Simulation summary

| Crystal | Space group | Case | Functional | Remark | Result | lab value |
|---|---|---|---|---|---|---|
| Pb<sub>3</sub>MgS<sub>4</sub> | P4/mmm | - | PBEsol | doubtful: the gap is so narrow that the bands may be inverted | hole effective mass (harmonic mean over directions) 0.101 m_e | - |
| Ca2ScRuO6 | C2/m | - | AM05 | - | density of states N(E) averaged over approximately E<sub>F</sub> ± 0.2 eV 0.239 states/eV per atom; spin polarization around the Fermi energy 41.54 %; largest atomic spin magnetic moment 1.840 μ_B | - |
| Sc4Si2N | I4/mmm | on the lattice of Sc4Ge2N | MVS | - | density of states N(E) averaged over approximately E<sub>F</sub> ± 0.2 eV 0.840 states/eV per atom | - |
| Pb<sub>2</sub>Mg<sub>2</sub>SnSe<sub>5</sub> | R3m | - | PET-MAD-S 1.6 (machine-learned potential) | - | enthalpy of formation -0.91 eV atom⁻¹ | - |
| Cu<sub>2</sub>In<sub>3</sub>Sn | Cmmm | - | HSE06 | - | density of states N(E) averaged over approximately E<sub>F</sub> ± 0.2 eV 0.371 states/eV per atom | - |
| HgMgSeTe | Pmn21 | - | r²SCAN | - | bulk modulus B 43 GPa | - |
| cobalt(III) chloride | R-3 | - | AK13 | - | median optical transition energy 3.997 eV | - |
| Co<sub>7</sub>Ni<sub>2</sub>Cu | P3m1 | under 12 GPa | PBEsol | - | net magnetization 1.19 μB per atom | - |
| Hf4V5 | I4/mmm | - | PBEsol | - | enthalpy of formation 0.16 eV atom⁻¹ | - |
| FeTi2Ga2 | P4/mbm | -3% biaxial strain in the (001) plane | PBEsol | doubtful | E<sub>strained</sub> − E<sub>unstrained</sub> 22.39 meV per atom | - |
| silver dicyanamide | Pnma | under biaxial strain of +3% in the (001) plane, other dimensions fixed | r²SCAN-L | - | theoretical smallest direct gap 3.917 eV | - |
| MnO | Cm | - | rigid-ion Morse (force field) | doubtful | mean atomic volume 14.0 A^3/atom | MnO (Fm-3m): volume 10.97 Å³/atom (diffraction) |
| Ti<sub>3</sub>GeN<sub>2</sub> | P6<sub>3</sub>/mmc | -1.5% equibiaxial strain in (11-20) | r²SCAN | - | density of states N(E) averaged over approximately E<sub>F</sub> ± 0.4 eV 0.436 states/eV per atom; E<sub>strained</sub> − E<sub>unstrained</sub> 7.188 meV per atom; ⟨σ<sub>∥</sub>⟩ (tension positive) -6.570 GPa | - |
| Ga<sub>4</sub>AlInN<sub>6</sub> | R3 | - | r²SCAN | - | electron effective mass 0.19 m_e | - |
| Pb<sub>2</sub>Zn<sub>3</sub>STe<sub>4</sub> | R3m | constrained to the Cd<sub>2</sub>Zn<sub>3</sub>STe<sub>4</sub> lattice | r²SCAN | - | hole effective mass (harmonic mean over directions) 0.410 m_e | - |
| tin dioxide | Fd-3m | -1.2% uniaxial strain parallel to [110] | PBEsol | - | mean atomic volume 14.9 A^3/atom | unstrained SnO2 (P42/mnm): volume 11.91 Å³/atom (diffraction) |
| BaCu<sub>2</sub>O<sub>3</sub> | Cmmm | - | vdW-DF-C09 | - | density of states N(E) averaged over approximately E<sub>F</sub> ± 0.2 eV 0.299 states/eV per atom | - |
| Y4AsSb2Se | Imma | Imma order with 62% unlike pairs | PET-OMat-S (machine-learned potential) | - | enthalpy of formation -1.41 eV atom⁻¹ | - |
| Ru<sub>8</sub>Sn | I4/mmm | - | PET-OMat-S (machine-learned potential) | - | mean atomic volume 14.6 A^3/atom | - |
| Sr<sub>3</sub>Ca<sub>3</sub>Zn<sub>2</sub> | Pmm2 | - | PET-OMat-S (machine-learned potential) | - | Debye temperature (elastic) 198.5 K | - |
| RbTlZn<sub>2</sub>Sb<sub>2</sub> | P-3m1 | - | HSE12 | - | theoretical smallest direct gap 1.100 eV | - |
| SrCaPd<sub>2</sub>CuGe<sub>3</sub> | P1 | +1% uniaxial strain parallel to [001] | BLYP | - | density of states N(E) averaged over approximately E<sub>F</sub> ± 0.4 eV 0.551 states/eV per atom | - |
| WCo5 | Cmmm | - | r²SCAN | - | net magnetization 1.01 μB per atom | - |
| B2 IrAl | Pm-3m | under 16 GPa | r²SCAN | - | mean atomic volume 12.7 A^3/atom | - |